First-principles data

[r2SCAN] FeNbS4 (P-6m2): net magnetic moment μ = 0.5 Bohr magnetons per atom
[PBE] Fe8GaNb3 (P3m1): unit-cell parameter a = 4.785 Å, lattice parameter c = 7.805 Å
[PET-OMat-S (machine-learned potential)] CsCl-type LaZn: bulk modulus K = 44 GPa
[GFN1-xTB (tight binding)] Al2AsP (Cm): θD from elastic constants = 394.3 K
[PBEsol] HfZrO4 (P-4m2): computed Eg (direct) = 4.202 eV
[r2SCAN] Hf2NbCN2 (I4mm): electronic density of states near the Fermi level (within about 0.2 eV) = 0.284 states/eV per atom
[GFN1-xTB (tight binding)] AlB5P6 (P-62m), at 2 GPa: atomic volume = 16 A^3/atom
[rev-vdW-DF2] S2W, free-standing 2D crystal, in the WSe2 lattice: conduction band minimum below the vacuum level = 4.7 eV
[LDA] NiSi4TiZr2 (Pm), under biaxial strain of -4.5% in the (100) plane: computed band gap Eg = 0.0 eV
[r²SCAN+rVV10] Be3HgO4 (I-42m): computed band gap Eg = 2.0 eV
[PBE] SSeSn2 (R-3m): bulk modulus K = 51 GPa
[r2SCAN] Ge8Se3Te5 (Cm), under biaxial strain of -1.5% in the (001) plane: strain energy per atom = 2.204 meV per atom, mean in-plane normal stress in the tension-positive convention = -0.820 GPa
[r2SCAN] CuGa2Ru (P4/mmm), at 6 GPa: electronic density of states near the Fermi level (within about 0.2 eV) = 0.287 states/eV per atom, mean magnitude of the group velocity on the Fermi surface = 6.754 10⁵ m/s
[SevenNet-0 (machine-learned potential)] CaO3Sr2 (P-3m1), under biaxial strain of +2.4% in the (0001) plane: atomic volume = 17 A^3/atom
[PBEsol] Al3O6Y (R-3): volumetric mass density = 4.034 g cm⁻³, mean nearest-neighbour distance = 1.899 Å, unit-cell parameter a = 4.878 Å, lattice parameter c = 15.94 Å, mean distance d_avg of the 6 nearest atoms from the Y site = 2.273 Å
[r2SCAN] BiLiO12V4 (P-1), at 7.5 GPa: atomic volume = 11 A^3/atom
[optB88-vdW] orthorhombic AgCl2Cs: electron effective mass = 0.39 m₀
[WC] Al2GeO7Si (Cm): formation energy = -2.7 eV atom⁻¹
[PBE] In2SeTe, free-standing 2D crystal, strained +2.25% along both in-plane axes (remark: without LO-TO splitting): top zone-centre optical mode = 200 cm^-1
[PET-OMat-S (machine-learned potential)] rutile-type F2Fe: atomic volume = 13 A^3/atom; vs observed: volume 12.16 Å³/atom (diffraction)
[PBE] BaSrTi2O6 (P4/mmm), +1.5% uniaxial strain along [001]: computed band gap Eg = 1.7 eV; vs observed: Ba0.5Sr0.5TiO3 (alloy, Pm-3m): optical gap 3.96 eV (film)
[TPSS] InN: minimum optical phonon frequency ω_min at the Γ point (imaginary modes negative) = 80.27 cm^-1
[r²SCAN+D4] S3Sb2, free-standing 2D crystal, strained +1% along both in-plane axes: ionization potential (IP) = 6.3 eV
[PBEsol] CrIr3 (Pm-3m): atomic volume = 13 A^3/atom